Q: What does DFT-r2SCAN give for Ni2Ga2Al [P-3m1]?
A: The enthalpy of formation is -0.51 eV atom⁻¹.

Q: What does DFT-HSE06 give for Co substituting for Ag in AgAlS2 [P3m1] (11.1% Co)?
A: The computed width of the largest electronic gap close to EF is 1.929 eV, the computed energy of the lowest unoccupied state relative to the highest occupied state is 1.929 eV, the net spin magnetisation per cell is 2 μ_B and the maximum local spin moment is 1.908 μ_B.
In experiments on AgAlS2 (I-42d), the band gap is 3.19 eV (the energy of the direct band-edge exciton, at 300 K, by thermoreflectance spectroscopy, on a single crystal).

Q: What does DFT-r2SCAN give for monoclinic Y2Hf2N3 (0 0 1) [C2/m, No. 12] (10.9 Å thick film)?
A: The computed band gap is 0.00 eV.

Q: What does r2SCAN+D3(BJ)-ATM give for a substitutional Cd impurity at the Al site (CdAl) in rhombohedral BaBi2Al2O7 [R32, No. 155] (25% Cd doping)?
A: The net spin magnetisation per cell is 1 μ_B and the maximum local spin moment is 0.362 μ_B.

Q: What does DFT-PBEsol give for InGaAl3Sb5 [Imm2]?
A: The aggregate compressional wave velocity VP is 4.258 km/s, the polycrystalline shear wave velocity is 2.382 km/s and the ΘD (elastic) is 253.9 K.

Task: estimate the HSE03 result for tetragonal Rb4OBr2 (1 0 0) [I4/mmm, No. 139] (8.1 Å thick film).
Answer: computed direct gap Eg,dir 1.244 eV

Task: estimate the SCAN+rVV10 result for D023 MgAg3 [I4/mmm, No. 139].
Answer: computed band gap 0.00 eV

Q: What does DFT-r2SCAN give for tetragonal Ni8P (1 0 1) [I4/mmm, No. 139] (9.4 Å thick film)?
A: The average DOS within approximately ±0.2 eV of the Fermi level is 1.013 states/eV per atom, the spin polarisation of the electronic states near the Fermi level is -56.12 % and the maximum local spin moment is 0.736 μ_B.

Task: estimate the DFT-HSE06 result for monoclinic CsLiPbSe2 (1 0 0) [C2/m, No. 12] (7.6 Å thick film).
Answer: mean nearest-neighbour (NN) spacing 2.827 Å, vertical distance between the film's topmost and bottommost nuclei 5.994 Å and closest atom–atom distance 2.590 Å

Q: What does DFT-r2SCAN give for a neutral missing Al atom (VAl) (next to 6 Al, 3 Mo, 1 Ta and 2 Ti) in orthorhombic TiTaMo2Al8 [Imm2, No. 44] (calculated in a cell of 36 atoms)?
A: The average displacement of first-nearest-neighbor atoms away from the defect site is -0.022 Å and the maximum atomic displacement in the host lattice is 0.136 Å.

Task: estimate the DFT-PBEsol result for tetragonal Ni10AlGaAs2 [I4/mmm, No. 139].
Answer: bulk modulus B0 194 GPa

Q: What does DFT-HSE06 give for monoclinic Fe2AgS3 (0 1 0) [P21/c, No. 14] (9.2 Å thick film) (remark: doubtful: it includes the strain energy of another functional's geometry)?
A: The E_surf is 0.04 J/m^2.

Task: estimate the DFT-HSE06 result for orthorhombic BaH2TeO2F4 [Pmn21, No. 31].
Answer: computed band gap 6.49 eV
Experimentally, BaH2TeO2F4 (Pmn21) has an optical gap of 5.9 eV.

Task: estimate the DFT-PBEsol result for tetragonal IrCo2Pt (1 0 0) [P4/nmm, No. 129] (5.6 Å thick film).
Answer: mean nearest-neighbour (NN) spacing 2.474 Å, vertical distance between the film's topmost and bottommost nuclei 3.817 Å and closest atom–atom distance 2.368 Å

Task: estimate the OFR2 result for a neutral H interstitial (H_i) in r-boron nitride [R3m, No. 160] (calculated in a cell of 50 atoms).
Answer: net spin magnetisation per cell 1 μ_B and maximum local spin moment 0.088 μ_B

Task: estimate the DFT-PBEsol result for Mn substituting for Mo in WMoSi2 [P4mm] (1 in 8).
Answer: average DOS within approximately ±0.4 eV of the Fermi level 0.347 states/eV per atom

Q: What does DFT-PBEsol give for the (010) surface of NbPtGe [Pnma] (5.9 Å film)?
A: The E_surf is 2.17 J/m^2.

Q: What does DFT-PBEsol give for rhombohedral Ti8PbSi3N4 [R-3m, No. 166]?
A: The enthalpy of formation is -1.18 eV atom⁻¹.

Task: estimate the DFT-HSE06 result for a substitutional Te impurity at the Se site (TeSe) (site 2 of 3) in a sheet of PtSSe (1 in every 9 substituted) (remark: doubtful: it includes the strain energy of another functional's geometry).
Answer: substitution energy 0.19 eV

Task: estimate the DFT-PBEsol result for monoclinic GaAlB2P4 (0 1 0) [Cm, No. 8] (5.2 Å thick film).
Answer: work function 5.45 eV

Task: estimate the DFT-r2SCAN result for a substitutional Zn impurity at the Au site (ZnAu) in tetragonal Ba2Au [I41/amd, No. 141] (1 in every 8 substituted).
Answer: a-axis length 9.534 Å, unit cell dimension c 13.47 Å, avg. dopant–NN distance (6 neighbors) 3.344 Å and lattice volume change on a per-atom basis 0.837 %

Task: estimate the DFT-r2SCAN result for a substitutional P impurity at the O site (PO) (site 1 of 3) in Ruddlesden–Popper K2SrTa2O7 (1 in every 14 substituted).
Answer: a-axis length 3.980 Å, unit cell dimension c 23.03 Å, avg. dopant–NN distance (2 neighbors) 2.520 Å and lattice volume change on a per-atom basis 5.391 %

Q: What does DFT-HSE06 give for a neutral missing Pt atom (VPt) (12-fold site) in tetragonal Pt5InBi [P4/mmm, No. 123] (calculated in a cell of 28 atoms)?
A: The average DOS within approximately ±0.4 eV of the Fermi level is 0.302 states/eV per atom.

Task: estimate the r2SCAN+rVV10 result for wurtzite cadmium telluride (10-10) [P63mc, No. 186] (11.9 Å thick film) (remark: doubtful: it includes the strain energy of another functional's geometry).
Answer: E_surf 0.33 J/m^2